Simulation summary

Bi3B5O12 (Pnma) was studied in HSE06 hybrid DFT, where its theoretical least direct gap equals 4.91 eV and its theoretical band gap with spin-orbit coupling equals 4.26 eV.

The (001) face of NdScSb (I4/mmm) was studied in r2SCAN meta-GGA, where its work function equals 2.4 eV.

A neutral S-site vacancy in NaNbS6 (Cc) was studied in r2SCAN meta-GGA, where its change of the net moment by a vacancy equals 0.00 μB.

Within r2SCAN meta-GGA, TiPd4In3 (I4/mmm) is found to have a net moment of 0.0 μB/atom.

AgCdInPo3 (Cm) was studied in r2SCAN+rVV10, where its density equals 7.19 g/cm³, its energy above competing phases equals 49 meV/atom, its cohesive energy equals 2.59 eV/atom and its states at Fermi level equals 0.01 per eV per atom.

InGeO3 (P-31m) was studied in HSE06 hybrid DFT, where its theoretical least direct gap equals 3.01 eV and its theoretical band gap with spin-orbit coupling equals 2.72 eV.

Experimentally, Na4OBr2 (I4/mmm) has a volume of 21.77 Å³/atom (diffraction). Within r2SCAN meta-GGA, Na4OBr2 (I4/mmm) is found to have a volume of 21 Å³/atom.

KCuPdSe5 (P21/m) was studied in HSE06 hybrid DFT, where its theoretical band gap equals 1.8 eV.